Computed values

Formula  Symmetry  System  Functional  Remark  Calculated band gap [eV]  measured
WMoSe2Te2  P3m1, no. 156  -  HSE06@PBE  -  1.0  -
TlGaSb2  P-4m2, no. 115  -  r2SCAN meta-GGA  -  0.0  -
Pd2Au3Ag  C2/m, no. 12  +0.5% biaxial strain in the (001) plane  DFT (PBEsol)  -  0.0  -
ZrTi3Si4  Pm  -  r2SCAN+rVV10  -  0.0  -
ScTaO4 (scandium tantalate)  P-4m2, no. 115  -  LAK  -  3.2  -
Ge3SnZr2O9  Cmmm, no. 65  at 12 GPa  vdW-DF-C09  -  1.6  -
TiWNiCu  P4mm, no. 99  -  LAK  -  0.0  -
Li6CuGa  P-6m2, no. 187  -  DFT-LDA  -  0.0  -
CuAu-ordered InGaSb2  P-4m2, no. 115  +1.8% shear strain between [100] and [001]  r2SCAN meta-GGA  doubtful: the gap is so narrow that the bands may be crossed or inverted  0.0  unstrained Ga0.5In0.5Sb (alloy, F-43m): band gap = 0.43 eV
Fe3Ni5Zn2  P4/mmm, no. 123  +1.5% biaxial strain in the (001) plane  DFT (PBEsol)  -  0.0  -
NaVPO5  C2/c  no spin  r2SCAN+rVV10  -  0.0  -
InAlN2  P3m1, no. 156  -  HSE06@PBE  -  1.2  Al0.5In0.5N (alloy, wurtzite, P63mc): optical gap = 2.56 eV (film, sputtered on sapphire, degenerate n-type 10^20-10^21 cm-3, Burstein-Moss shifted)
K3NbO8  I-42m, no. 121  +2.4% biaxial strain in the (100) plane  revTPSS  -  3.0  -
Ga4AlAs5  I-4  -  DFT-LDA  -  0.5  Al0.2Ga0.8As (alloy, F-43m): band gap = 1.7 eV (film, host layers of quantum well solar cell)
CsKSiF6  F-43m, no. 216  -  DFT (PBEsol)  -  7.2  -
Ge2SSe  P21/m  +4.5% shear strain between [100] and [010]  HSE06@PBE  -  1.4  unstrained Ge2SSe (alloy, Pnma): band gap = 1.28 eV (optical absorption)
Pb2CdAs2  Cmc21, no. 36  -  DFT (PBE)  -  0.4  -
zinc-blende SiGe  F-43m  +1.5% biaxial strain in the (001) plane  DFT-LDA  -  0.2  Si0.5Ge0.5 (alloy, amorphous): optical gap = 1.43 eV (film, hydrogenated a-Si,Ge:H, about 50 at.% Ge, magnetron sputtered, Tauc plot)
PbGeSbAs  R3m, no. 160  -  rev-vdW-DF2  -  0.0  -
BN (boron nitride)  P-6m2, no. 187  -2.4% biaxial strain in the (0001) plane, other dimensions held  HSE06@PBE  -  5.8  unstrained BN (P-6m2): optical gap = 6.04 eV (deep-UV cryogenic micro-photoluminescence of the exciton)
rutile hafnium oxide  P42/mnm, no. 136  -  DFT-LDA  -  4.0  HfO2 (phase not stated): band gap = 5.9 eV
CrB-type vanadium monoboride  -  -0.75% biaxial strain in the (001) plane  SCAN  -  0.0  unstrained VB (Cmcm): band gap = 0 eV (metallic, no gap)
Mn2Ir3Au3  P-4m2  on the lattice of Mn2Co3Au3  DFT (PBE)  -  0.0  -
W4S3Se4Te  Cm  +1.6% uniaxial strain along [010], other dimensions held  PBE0@PBE  -  1.9  -
KZnCO3F  P-6m2, no. 187  -  HSE06@PBE  -  3.2  -
wurtzite indium antimonide  P63mc, no. 186  +2.4% uniaxial strain along [1-100], other dimensions held  DFT-LDA  -  0.0  unstrained InSb (cubic, F-43m): band gap = 0.18 eV (300 K)
TiSiC2  P63mc, no. 186  on the lattice of HfSiC2  DFT (PBEsol)  -  1.1  -
Si2GeC  Cm, no. 8  +2% uniaxial strain along [010]  DFT (PBEsol)  -  0.0  -
Sn2GeSi  R3m, no. 160  +1.2% biaxial strain in the (0001) plane  PBE0  -  0.4  -
CsRbH2  P4/mmm  -  WC+SOC  -  2.4  -
Zr3TiO6Te2  Pm  +1.6% biaxial strain in the (010) plane  DFT (PBE)  -  0.0  -
NaOH (sodium hydroxide)  P4/nmm, no. 129  -  HSE06 hybrid DFT  -  4.5  -